{"formula": "monoclinic Nb3WMo6 intermetallic", "sg": "P21/m, No. 11", "xc": "r2SCAN meta-GGA", "mean atomic volume [A^3/atom]": 16.3}
{"formula": "tetragonal K4CuPu3O12 (potassium copper plutonium oxide)", "sg": "I4/mmm, No. 139", "xc": "r2SCAN+U", "mean atomic volume [A^3/atom]": 14.6}
{"formula": "Pd3Au5", "sg": "Cmmm", "xc": "r2SCAN meta-GGA", "mean atomic volume [A^3/atom]": 16.5}
{"formula": "Ti2MnPtSb2", "sg": "R3m", "xc": "r2SCAN meta-GGA", "mean atomic volume [A^3/atom]": 19.2}
{"formula": "rhombohedral NiFe(PO4)2", "sg": "R3, No. 146", "xc": "r2SCAN+U", "mean atomic volume [A^3/atom]": 11.8}
{"formula": "tetragonal Ca8La intermetallic", "sg": "I4/mmm, No. 139", "xc": "r2SCAN meta-GGA", "mean atomic volume [A^3/atom]": 42.9}
{"formula": "rhombohedral CsAlSbH", "sg": "R3m, No. 160", "xc": "r2SCAN+rVV10", "mean atomic volume [A^3/atom]": 28.9}
{"formula": "monoclinic BaZn2 intermetallic", "sg": "C2/m, No. 12", "xc": "r2SCAN meta-GGA", "mean atomic volume [A^3/atom]": 28.2}
{"formula": "Y2IrP", "sg": "Amm2", "xc": "r2SCAN meta-GGA", "mean atomic volume [A^3/atom]": 21.0}
{"formula": "tetragonal Ba2LaAg3O6 (barium lanthanum silver oxide)", "sg": "P4/mmm, No. 123", "xc": "r2SCAN meta-GGA", "mean atomic volume [A^3/atom]": 17.6}
{"formula": "orthorhombic Y3Zn4Si4 (yttrium zinc silicide)", "sg": "Immm, No. 71", "xc": "r2SCAN meta-GGA", "mean atomic volume [A^3/atom]": 18.3}
{"formula": "tetragonal SrAcNpN4 (strontium actinium neptunium nitride)", "sg": "I4mm, No. 107", "xc": "r2SCAN meta-GGA", "mean atomic volume [A^3/atom]": 16.8}
{"formula": "hexagonal Rb4Na2BiP (rubidium sodium bismuth phosphide)", "sg": "P-6m2, No. 187", "xc": "r2SCAN+rVV10", "mean atomic volume [A^3/atom]": 37.7}
{"formula": "cubic Y3AlN (yttrium aluminum nitride)", "sg": "Pm-3m, No. 221", "xc": "r2SCAN meta-GGA", "mean atomic volume [A^3/atom]": 21.7}
{"formula": "PbGe4O9", "sg": "C2", "xc": "r2SCAN meta-GGA", "mean atomic volume [A^3/atom]": 12.8, "experiment": "volume = 12.59 Å³/atom (diffraction)"}
{"formula": "trigonal YFePoO6", "sg": "P-31c, No. 163", "xc": "r2SCAN+U", "mean atomic volume [A^3/atom]": 13.1}